DFT results

With DFT-LDA, we obtain for rutile SnO2 (space group P42/mnm) (+3.6% shear strain between [001] and [100]) a computed band gap of 1.13 eV. When unstrained SnO2 (rutile, P42/mnm) is measured, the band gap is 3.8 eV (powder, UV-vis-NIR diffuse reflectance).